According to LDA, Ni3Al (space group Fm-3m) has a calculated electronic band gap of 0.00 eV. Experimentally, Ni3Al (Cu3Au type, Pm-3m) has a band gap of 0 eV (a metal, no gap).
According to HSE03, Li4TiO4 (space group Cmcm) (-1% uniaxial strain along [001]) (remark: doubtful: the step to a band edge, which was taken from another method's bands, may not hold here) has a calculated electronic band gap of 6.06 eV.
According to rSCAN, YGaN2 (space group P3m1, no. 156) has a calculated electronic band gap of 1.18 eV.
According to PBE, ScYAlN3 (space group P3m1, no. 156) has a calculated electronic band gap of 0.28 eV.
According to HSE06@PBE, K2PdCl4 (space group P4/mmm, no. 123) (ε_biax = -0.75% in the (001) plane) has a calculated electronic band gap of 3.00 eV. In experiments on unstrained K2PdCl4 (P4/mmm), the optical gap is 1.83 eV (single crystal, 8 K, optical absorption).
At the HSE06+D3(BJ) level, Bi2TeI (space group R-3m, no. 166) (remark: doubtful: the step to a band edge, which was taken from another method's bands, may not hold here) shows a calculated electronic band gap of 0.21 eV.
At the RPBE level, rock-salt ZnO (space group Fm-3m, no. 225) (ε_biax = -0.8% in the (001) plane) shows a calculated electronic band gap of 1.20 eV. When unstrained ZnO (wurtzite, P63mc) is measured, the band gap is 3.37 eV.
At the PBE+D3(BJ) level, ZrCl (space group R-3m) shows a calculated electronic band gap of 0.00 eV.
At the LDA level, TiNb2Mo5 (space group Cm) (-0.8% biaxial strain in the (001) plane) shows a calculated electronic band gap of 0.00 eV.
According to PBE, cubic Co3O4 (sheared by +3.6% between the [001] and [110] axes) has a calculated electronic band gap of 0.26 eV.
At the PBE+D3 level, CuAsBr4 (space group C2/m) shows a calculated electronic band gap of 0.22 eV.
At the LDA level, Al3PAs2 (space group P3m1, no. 156) (sheared by +3% between the [11-20] and [0001] axes) shows a calculated electronic band gap of 1.12 eV.
At the PBE+D3(BJ) level, SrSnNCl (space group R3m, no. 160) shows a calculated electronic band gap of 1.56 eV.
At the HSE03 level, Ga3Sb2P5 (space group R3m, no. 160) shows a calculated electronic band gap of 0.36 eV.
According to LDA, wurtzite-derived ZnSiN2 has a calculated electronic band gap of 3.59 eV.
At the WC level, rock-salt AgBr (space group Fm-3m) shows a calculated electronic band gap of 0.49 eV. In the lab, it shows a band gap of 2.68 eV (0 K, indirect).